Computed values

With r2SCAN, we obtain for K2CdBr2Cl2 (C2/m, #12) a cell volume per atom of 30.6 Å3/atom.

Calculations on CaMgBiH (P4/nmm, #129) with rSCAN yield a cell volume per atom of 22.1 Å3/atom.

Calculations on chalcopyrite copper indium disulfide (I-42d, #122) (+1.5% (001) biaxial strain) with SOGGA yield a cell volume per atom of 20.7 Å3/atom. In the lab, unstrained CuInS2 (I-42d) shows a volume of 21.20 Å³/atom (diffraction).

Calculations on Cu2MgO4 (I41/amd) with PET-OMat-S (machine-learned potential) yield a cell volume per atom of 11.9 Å3/atom.

With r2SCAN, we obtain for KLuSe2 (P-3m1) (+2% biaxial strain in the (10-10) plane) a cell volume per atom of 29.1 Å3/atom.

With HSE06, we obtain for Ge5C (Imm2, #44) a cell volume per atom of 18.7 Å3/atom.

With r2SCAN+D3(BJ)+SOC, we obtain for HfTaTi2N4 (Pmm2, #25) a cell volume per atom of 10.2 Å3/atom.

With r2SCAN, we obtain for tetragonal zirconium(IV) oxide (-1% [001] uniaxial strain) a cell volume per atom of 11.2 Å3/atom. In the lab, unstrained ZrO2 (P42/nmc) shows a volume of 11.13 Å³/atom (diffraction).

Calculations on K2Li2SeTe (P4mm, #99) with PBEsol+D3(BJ) yield a cell volume per atom of 24.7 Å3/atom.

Calculations on ZrRhPdAu (Pmmm) (+1.6% uniaxial strain along [010]) with SOGGA yield a cell volume per atom of 15.8 Å3/atom.

Calculations on Ca2ZnTe3 (P-3m1, #164) with r2SCAN yield a cell volume per atom of 29.4 Å3/atom.

With PET-MAD-S 1.6 (machine-learned potential), we obtain for Cs2NaCdF6 (Fm-3m, #225) (+2.4% (001) biaxial strain) a cell volume per atom of 18.1 Å3/atom.

With r2SCAN, we obtain for CaPbSe2 (R-3m) a cell volume per atom of 28.1 Å3/atom.

Calculations on BaSrZn2O2S2 (P3m1) with r2SCAN+D3(BJ) yield a cell volume per atom of 20.0 Å3/atom.

With PBEsol, we obtain for Ti4MoCu3 (P4/mmm, #123) a cell volume per atom of 14.4 Å3/atom.

Calculations on Pd3InC (Pm-3m, #221) with vdW-DF3-opt2 yield a cell volume per atom of 14.6 Å3/atom.

Calculations on AlBN2 (P-4m2) (at 4 GPa) with PET-OMAD-S (machine-learned potential) yield a cell volume per atom of 7.9 Å3/atom.

Calculations on NbTi2Ru (P4/mmm) with PET-OMat-S (machine-learned potential) yield a cell volume per atom of 16.1 Å3/atom.

Calculations on Ga2SbS4 (I4/m) (+1.6% biaxial strain in the (001) plane) with MACE-MPA-0 (machine-learned potential) yield a cell volume per atom of 26.3 Å3/atom.

With PBEsol, we obtain for Co4P4Se3S (R3) a cell volume per atom of 13.7 Å3/atom.

With HSE06+D3, we obtain for Be2Cl3I (Cm, #8) a cell volume per atom of 28.1 Å3/atom.

Calculations on Cd3S2Te (P3m1, #156) with Stillinger-Weber (force field) yield a cell volume per atom of 27.6 Å3/atom.

Calculations on Mo2Ru3RhSi2 (I4mm, #107) with r2SCAN+SOC yield a cell volume per atom of 13.4 Å3/atom.

Calculations on hexagonal tungsten silicide (P6222, #180) with PBEsol yield a cell volume per atom of 13.3 Å3/atom. In the lab, WSi2 (I4/mmm) shows a volume of 13.48 Å³/atom (diffraction).